DFT results

Mo
functional: r2SCAN
unit cell dimension a: 3.150 Å
crystallographic density D<sub>x</sub>: 10.20 g/cm³
average nearest-neighbor distance ⟨d<sub>NN</sub>⟩: 2.728 Å
separation of the closest pair of atoms: 2.728 Å
experiment: a = 3.15 Å, density 10.2 g/cm³ (bcc, 298 K)

CdSb [Pbca]
functional: PET-MAD-S 1.6 (machine-learned potential)
atomic volume: 29.3 Å³/atom
experiment: volume 28.46 Å³/atom (diffraction)